Computed values

When neutral V_Al (site 2 of 3) in InAl5N6 (space group R3, #146) (vs. pure elements, 24 atoms/cell) is calculated with DFT (r2SCAN), the defect formation energy is 9.6 eV.

When a (010) slab of Cd3Zn2S5 (space group Cm, #8) (4.0 Å slab) is calculated with DFT (PBE), the mean distance to the nearest neighbour is 2.354 Å, the distance between the film's outermost nuclei is 2.909 Å and the shortest distance between two atoms is 2.263 Å.

When Ti_In in InSi2TaO8 (space group I-4m2, #119) (sublattice concentration 1/4) is calculated with MACE-MPA-0 (machine-learned potential), the substitution energy is -3.9 eV.

We ran PBE+D3 on a sheet of GaS (space group R-3m) (1 layer) and found that its ionization potential is 6.3 eV. In experiments on GaS (P63/mmc), the ionisation energy is 6.5 eV (ultraviolet photoemission in ultrahigh vacuum).